DFT results

1. Rb6O2ClBr (Cmmm): DFT (PBEsol) lattice constant a 10.60 Å, lattice constant b 10.62 Å, unit-cell parameter c 5.558 Å, crystal density 3.505 g/cc, average nearest-neighbor distance ⟨dNN⟩ 2.878 Å
2. Ga4AlInN6 (R3), +2% biaxial strain in the (11-20) plane: HSE06 hybrid DFT lattice constant a 5.660 Å, unit-cell parameter c 16.00 Å, crystal density 5.758 g/cc, average nearest-neighbor distance ⟨dNN⟩ 1.950 Å, d_min(Ga–first shell) 1.947 Å, maximum distance from Ga to its first-shell neighbors 2.018 Å
3. Ba3As2S8 (P-3m1), +1.5% biaxial strain in the (0001) plane: r2SCAN meta-GGA lattice constant a 6.883 Å, unit-cell parameter c 8.788 Å, crystal density 3.769 g/cc, average nearest-neighbor distance ⟨dNN⟩ 2.381 Å, d_min(Ba–first shell) 3.031 Å, maximum distance from Ba to its first-shell neighbors 3.628 Å
4. Sc4AgGa2In (R-3m): r2SCAN meta-GGA lattice constant a 4.832 Å, unit-cell parameter c 23.81 Å, crystal density 5.607 g/cc, average nearest-neighbor distance ⟨dNN⟩ 2.902 Å, d_min(Sc–first shell) 2.876 Å, maximum distance from Sc to its first-shell neighbors 3.503 Å
5. Ti6Si2BC (C2/m), biaxial ε∥ = +2%, (001) plane: r2SCAN meta-GGA lattice constant a 10.54 Å, lattice constant b 3.287 Å, unit-cell parameter c 8.251 Å, crystal density 4.253 g/cc, average nearest-neighbor distance ⟨dNN⟩ 2.251 Å, d_min(Si–first shell) 2.638 Å
6. Pb2Mg2SSe3 (P4mm), biaxial ε∥ = -1.5%, (110) plane: HSE06 hybrid DFT lattice constant a 4.126 Å, unit-cell parameter c 11.32 Å, crystal density 6.306 g/cc, average nearest-neighbor distance ⟨dNN⟩ 2.656 Å, d_min(Se–first shell) 2.598 Å, maximum distance from Se to its first-shell neighbors 3.253 Å
7. Fe2CoMn3 (P2/m), at p = 4 GPa: DFT (PBEsol) lattice constant a 4.212 Å, lattice constant b 2.412 Å, unit-cell parameter c 5.933 Å, crystal density 9.243 g/cc, average nearest-neighbor distance ⟨dNN⟩ 2.404 Å, d_min(Mn–first shell) 2.404 Å
8. UWB4 (Cmmm), biaxial ε∥ = +1%, (001) plane: DFT (PBEsol) lattice constant a 7.387 Å, lattice constant b 9.420 Å, unit-cell parameter c 3.569 Å, crystal density 12.44 g/cc, average nearest-neighbor distance ⟨dNN⟩ 1.992 Å, d_min(U–first shell) 2.650 Å
9. FeMnNi3 (Cmcm), at 10 GPa: r2SCAN meta-GGA lattice constant a 3.304 Å, lattice constant b 18.25 Å, unit-cell parameter c 3.644 Å, crystal density 8.672 g/cc, average nearest-neighbor distance ⟨dNN⟩ 2.415 Å, d_min(Mn–first shell) 2.459 Å
10. Ni2AuSn4 (R-3m): r2SCAN meta-GGA lattice constant a 4.240 Å, unit-cell parameter c 26.61 Å, crystal density 9.487 g/cc, average nearest-neighbor distance ⟨dNN⟩ 2.640 Å [lab value: a = 4.226 Å (diffraction)]
11. Mn3FeCo2Ni6 (Pmm2), +2% biaxial strain in the (001) plane: DFT (PBEsol) lattice constant a 3.615 Å, lattice constant b 5.001 Å, unit-cell parameter c 7.338 Å, crystal density 8.645 g/cc, average nearest-neighbor distance ⟨dNN⟩ 2.415 Å, d_min(Co–first shell) 2.363 Å
12. beta-oxygen (O): r²SCAN+D3(BJ) lattice constant a 3.319 Å, crystal density 1.531 g/cc [lab value: a = 3.307, c = 11.256 Å (β, 38 K), density 1.495 g/cm³ (β, crystallographic)]